Experiment gives W0.5Mo0.5S2 (alloy, P63/mmc) a band gap of 1.4 eV (photoluminescence at ambient conditions). We ran HSE06@PBE on monoclinic ordered W₀.₅Mo₀.₅S₂ in #8 and found that its calculated widest gap near the Fermi level is 1.426 eV and its calculated gap between filled and empty levels is 1.426 eV.
When orthorhombic ordered K₃OCl₀.₅Br₀.₅ in #65 is calculated with HSE06 hybrid DFT, the calculated widest gap near the Fermi level is 2.283 eV and the calculated gap between filled and empty levels is 2.283 eV.
Measurements on Gd2SiO5 (P21/c) find a band gap of 5.95 eV (monoclinic, single crystal). When X1-Gd₂SiO₅ is calculated with HSE06 hybrid DFT, the calculated widest gap near the Fermi level is 6.338 eV, the calculated gap between filled and empty levels is 6.338 eV and the largest spin moment on one atom is 6.881 μB.
When monoclinic PbTiO₃ in #15 is calculated with HSE06 hybrid DFT, the calculated widest gap near the Fermi level is 3.865 eV and the calculated gap between filled and empty levels is 3.865 eV.